Simulation summary

As measured, TiO (C2/m) has a formation enthalpy of -542.6 kJ/mol (298 K, Kubaschewski thermochemical tables). When α-TiO (space group C2/m) is calculated with MACE-MPA-0 (machine-learned potential), the formation energy is -2.58 eV per atom.

We ran SevenNet-0 (machine-learned potential) on orthorhombic CsBr3(010) (space group Pnma) (9.8 Å slab) and found that its surface energy is 0.04 J/m².

When a neutral missing cadmium atom (next to 4 S) in tetragonal ordered CdS0.8Se0.2 (space group I-4) (cell size N_atoms = 30) is calculated with DFT (r2SCAN), the mean outward shift of the defect site's first shell of neighbours is -0.044 Å and the largest shift of a host atom is 0.061 Å.

We ran DFT (r2SCAN) on a thin film exposing the (100) face of BaPt2Zn4 (approximately 8 Å thick, indexed in the ordered unit cell, with Ga on the outermost Zn sites) and found that its density of states within about 0.2 eV of the Fermi level is 0.328 states/eV per atom.

We ran HISS+SOC on trigonal InSnSb(11-20) (space group P3m1) (10.7 Å slab) and found that its calculated band gap is 0.00 eV.

We ran PBEsol+DMFT on orthorhombic TiTaCo6 (space group Pmm2) and found that its largest lasting moment of a d shell in the paramagnet is 0.550 μB, its largest instantaneous moment of a d shell is 1.612 μB and its mass enhancement of the quasiparticles is 1.803.

When the (110) surface of Sc3BC3 (space group P4/mmm) (7.0 Å film) is calculated with DFT (PBEsol), the surface energy is 1.31 J/m².

We ran r2SCAN-L on monoclinic ordered Si0.5Ge0.125Sn0.375 (space group Cm) and found that its density of states within about 0.4 eV of the Fermi level is 0.074 states/eV per atom.

When Ti4C2SbP (space group P-6m2) is calculated with DFT (PBEsol), the density of states within about 0.2 eV of the Fermi level is 0.487 states/eV per atom, the shear modulus (Hill average) is 98.64 GPa, the Young's modulus (Hill average) is 248.1 GPa, the elastic constant C11 is 272.3 GPa, the elastic constant C12 is 124.1 GPa and the elastic constant C13 is 107.4 GPa.

We ran DFT (PBEsol) on Ag2Zn2AlGaSe6 (space group P1) and found that its calculated band gap is 0.24 eV.

We ran r2SCAN+D3(BJ) on substitutional iridium on the beryllium site in B3 BeSe (on 1 of 27 sublattice sites) and found that its net spin moment of the cell is 3 μB and its largest spin moment on one atom is 1.465 μB.

We ran r2SCAN+rVV10+SOC on substitutional lead on the titanium site (8-fold site) in hexagonal Ti5Sn3 (space group P63/mcm) (on 1 of 20 sublattice sites) and found that its density of states within about 0.4 eV of the Fermi level is 0.856 states/eV per atom.

When a neutral Ba vacancy (14-fold site) in Ba2AlSiP (space group P-1) (30-atom cell, from the pure elements) is calculated with hybrid DFT (HSE06) (remark: doubtful: it includes the strain energy of another functional's geometry), the formation energy is 4.36 eV.

When the (001) surface of LaVO4 (space group I41/a) (14.8 Å film) is calculated with HISS, the electron affinity is 3.14 eV.

We ran MACE-MPA-0 (machine-learned potential) on hexagonal Sc3RuGa2Al3 (space group P-62m) and found that its elastic constant C44 is 74.80 GPa, its Poisson's ratio (Hill average) is 0.240, its longitudinal speed of sound in a polycrystal is 5.867 km/s, its transverse speed of sound in a polycrystal is 3.432 km/s and its elastic Debye temperature is 435.0 K.

We ran DFT (r2SCAN) on rhombohedral SrCdAsI (space group R-3m) and found that its mean electron effective mass is 0.15 electron masses.